- monoclinic Tl2PdHgF6 [C2/m]: r2SCAN (remark: doubtful: two programs disagree under PBEsol) lattice constant b 6.082 Å, lattice constant c 4.922 Å
- trigonal BaCaCd2Ag2 [P-3m1]: r2SCAN+SOC density of states within about 0.2 eV of the Fermi level 0.611 states/eV per atom
- trigonal Sc2B [P-3m1]: r2SCAN+D3(BJ) density 2.666 g/cm³, mean distance to the nearest neighbour 2.374 Å, lattice constant a 3.540 Å, lattice constant c 5.780 Å, mean distance from the B site to its 6 nearest neighbours 2.374 Å
- rhombohedral CuGePO [R3m]: r2SCAN+SOC hole mass (harmonic mean over directions) 0.511 m_e
- NbPd2 [Immm]: r2SCAN (remark: without LO-TO splitting) highest zone-center phonon frequency 195 cm⁻¹
- argutite (germanium oxide), +1.6% uniaxial strain along [001]: revPBE0 calculated band gap 4.29 eV [measured: unstrained GeO2 (rutile, P42/mnm): band gap 4.68 eV (10 K, optical absorption)]
- tetragonal Zr2AuCu [I4/mmm]: SCAN+rVV10 density of states within about 0.2 eV of the Fermi level 0.955 states/eV per atom, mean Fermi velocity 4.929 10⁵ m/s
- tetragonal Pd5Pt [P4/mmm]: OFR2 volume 14.7 Å³ per atom
- monoclinic Sb2PS2 [C2/m]: HSE06+D3(BJ) mean electron effective mass 0.16 electron masses
- monoclinic Au3Cu2Ag [C2/m]: r2SCAN formation energy -0.03 eV per atom
- cubic HfAg3S4 [P-43m]: mBEEF density of states within about 0.2 eV of the Fermi level 0.732 states/eV per atom
- tetragonal ZnPbP2 [I-42d]: B1WC calculated smallest direct gap 0.534 eV
- Pd4Au [C2/m]: PET-OMat-S (machine-learned potential) (remark: without LO-TO splitting) highest zone-center phonon frequency 202 cm⁻¹
- monoclinic Si6GeCSn4 [C2]: r2SCAN density 4.436 g/cm³, mean distance to the nearest neighbour 2.304 Å, lattice constant a 5.651 Å, lattice constant b 17.08 Å, lattice constant c 5.649 Å, β of the conventional cell 90.30 °
- trigonal TiSn2O6 [P-31m]: r2SCANh calculated band gap 3.60 eV
- tetragonal Rb2MnSnS4 [I-42m]: HSE06 calculated band gap 3.06 eV
- orthorhombic NbNi5 [Cmmm]: mBEEF volume 11.4 Å³ per atom
- orthorhombic antimony(III) fluoride [Ama2], at 1 GPa: MS1 calculated smallest direct gap 5.069 eV
- hexagonal Ti3RhAl3Sn2 [P-62m], on the lattice of Sc3RhAl3Sn2: LDA density of states within about 0.2 eV of the Fermi level 1.104 states/eV per atom, largest spin moment on one atom 0.000 μB
- Mg4Cl3FAt4 [I-42m]: rVV10 lowest optical phonon at the zone centre (negative if imaginary) -105.5 cm⁻¹
- orthorhombic AgCuO2 [Pmmm]: rSCAN density of states within about 0.2 eV of the Fermi level 0.490 states/eV per atom, mean Fermi velocity 3.302 10⁵ m/s
- rhombohedral V2CuC [R-3m]: r2SCAN+SOC density of states within about 0.2 eV of the Fermi level 0.763 states/eV per atom, mean Fermi velocity 2.847 10⁵ m/s
- hexagonal Na3AgTe [P63/m]: PBEsol calculated band gap 0.00 eV
- rhombohedral Hf2GaN [R3m], at 2.5 GPa: PBEsol volume 15.0 Å³ per atom